First-principles data

As measured, TiAl3 (DO22, I4/mmm) has a formation enthalpy of -146.4 kJ/mol (298 K). cubic titanium trialuminide was studied in DFT (r2SCAN), where its formation energy equals -0.42 eV/atom. Within DFT (PBEsol), silver diphosphide (space group #14) (ε_biax = +2% in the (001) plane) (remark: doubtful) is found to have an effective mass of electrons of 0.35 m_e. MnPtNi6 (space group #225) (ε_biax = -1.2% in the (111) plane) was studied in DFT (PBEsol), where its magnetization M equals 0.92 μB/atom. Within DFT (LDA), PtNiSi (space group F-43m) is found to have a volume of 13.4 Å3/atom. Within DFT (r2SCAN), AuSbS2 (space group #160) (remark: doubtful: the gap is so narrow that the bands may be inverted) is found to have a mh* (harmonic average over directions) of 0.276 m_e. In the lab, PbSnO3 (Fd-3m) shows a band gap of 2.8 eV (powder, UV-vis diffuse reflectance). cubic perovskite lead metastannate (starting symmetry: Pmmm) was studied in GW (G₀W₀@PBE), where its computed minimum vertical band gap equals 3.774 eV. Fe7Co (space group #10) (ε_biax = -0.8% in the (100) plane) was studied in DFT (PBE), where its volume equals 11.4 Å3/atom. YGaAlN3 (space group #156) was studied in DFT (LDA) (remark: doubtful), where its mh* (harmonic average over directions) equals 1.022 m_e. Within DFT (PBE), Cd2ZnTe3 (space group #8) ([001] axis strained uniaxially by +1%) is found to have a lattice parameter a of 23.79 Å, a lattice constant b of 4.558 Å, a unit-cell edge length c of 8.016 Å, a volumetric mass density of 5.469 g/cc, an average nearest-neighbor distance of 2.760 Å and a shortest bond length from Zn to its first coordination sphere of 2.697 Å. Measurements on Co (P63/mmc) find a saturation moment per atom of 1.72 μB (extrapolated to 0 K). Within r2SCAN+rVV10, hcp cobalt metal (space group #194) is found to have a magnetization M of 1.73 μB/atom. Within DFT (LDA), Ge2C3 (space group #160) (ε_biax = -2.25% in the (0001) plane) is found to have a computed bandgap energy of 0.00 eV. Pb2ZrTiO6 (space group R3m) (-0.5% biaxial strain in the (0001) plane) was studied in DFT (r2SCAN), where its lattice parameter a equals 5.706 Å, its unit-cell edge length c equals 14.30 Å, its volumetric mass density equals 8.026 g/cc, its average nearest-neighbor distance equals 2.051 Å, its shortest bond length from Ti to its first coordination sphere equals 1.887 Å and its longest center-to-vertex distance in the Ti coordination polyhedron equals 2.078 Å.